{"compound": "tetragonal Au2 Nb2 Ti1", "space_group": "I4/mmm", "system": "with the lattice vectors of Nb₂VAu₂", "method": "hybrid DFT (HSE06)", "N(E) within ~0.2 eV of E_F [states/eV per atom]": 0.714}
{"compound": "tetragonal In3 Ti1", "space_group": "I4/mmm", "method": "hybrid DFT (HSE06)", "N(E) within ~0.2 eV of E_F [states/eV per atom]": 0.385, "Fermi-surface average of v_F [10⁵ m/s]": 5.996}
{"compound": "hexagonal Mn2 N1", "space_group": "P6₃/mmc", "system": "P = 2 GPa", "method": "DFT-LDA", "N(E) within ~0.2 eV of E_F [states/eV per atom]": 0.825}
{"compound": "trigonal Pd1 Pt1 Sb2", "space_group": "P-3m1", "method": "AM05", "N(E) within ~0.2 eV of E_F [states/eV per atom]": 0.482}
{"compound": "cubic Ga1 Ti3", "space_group": "Pm-3n", "method": "hybrid DFT (HSE06)", "N(E) within ~0.2 eV of E_F [states/eV per atom]": 0.898}
{"compound": "tetragonal Cu4 Y1 Zn2", "space_group": "I4/mmm", "system": "biaxial ε_∥ = +2.25%, (001) plane", "method": "DFT (r2SCAN)", "N(E) within ~0.2 eV of E_F [states/eV per atom]": 0.448, "direction-averaged in-plane stress σ_ip (positive for tension) [GPa]": 4.800}
{"compound": "Au", "system": "uniaxial strain ∥ [110]: +3%", "method": "AM05", "N(E) within ~0.2 eV of E_F [states/eV per atom]": 0.283, "Fermi-surface average of v_F [10⁵ m/s]": 13.42, "directionally averaged bare plasma frequency [eV]": 8.956, "orientation-averaged ρλ product [10⁻¹⁶ Ω m²]": 8.351, "σ (uniaxial, tension positive) [GPa]": 2.341, "experiment": "unstrained Au (Fm-3m): plasma energy = 8.9 eV (Drude fit with constant interband permittivity)"}
{"compound": "cubic Mg2 Sc1", "space_group": "Fd-3m", "method": "hybrid DFT (HSE06)", "N(E) within ~0.2 eV of E_F [states/eV per atom]": 0.816}
{"compound": "tetragonal Pd1 Ta1", "space_group": "P4/mmm", "method": "r2SCAN+SOC", "N(E) within ~0.2 eV of E_F [states/eV per atom]": 0.733}
{"compound": "TiZrTaS6", "space_group": "P3m1", "method": "rVV10+SOC", "N(E) within ~0.2 eV of E_F [states/eV per atom]": 0.371}
{"compound": "tetragonal Al1 Nb1 Pd2", "space_group": "P4/mmm", "system": "P = 4 GPa", "method": "DFT (PBEsol)", "N(E) within ~0.2 eV of E_F [states/eV per atom]": 0.579, "Fermi-surface average of v_F [10⁵ m/s]": 4.781}
{"compound": "Cu2Sb-type MnAlGe", "space_group": "P4/nmm", "system": "biaxial ε_∥ = -1%, (110) plane", "method": "HSE12", "N(E) within ~0.2 eV of E_F [states/eV per atom]": 0.220, "near-E_F spin polarization [%]": 3.61, "largest on-site spin moment [μB]": 3.994, "experiment": "unstrained MnAlGe (P4/nmm): ordered moment = 1.4 μB (powder, for Mn, neutron diffraction)"}
{"compound": "tetragonal Al3 Pt1 Rh1 Ru1", "space_group": "P4mm", "method": "DFT-LDA", "N(E) within ~0.2 eV of E_F [states/eV per atom]": 0.235}
{"compound": "tetragonal Al1 Mg3 Y4", "space_group": "P4/mmm", "method": "PBEsol+SOC", "N(E) within ~0.2 eV of E_F [states/eV per atom]": 1.001}
{"compound": "orthorhombic Ag1 Cu4 Li5", "space_group": "Cmmm", "method": "revTPSS", "N(E) within ~0.2 eV of E_F [states/eV per atom]": 0.317}
{"compound": "cubic Cu1 Sn2", "space_group": "Fm-3m", "method": "MS-B86bl", "remark": "doubtful", "N(E) within ~0.2 eV of E_F [states/eV per atom]": 0.492, "Fermi-surface average of v_F [10⁵ m/s]": 10.86}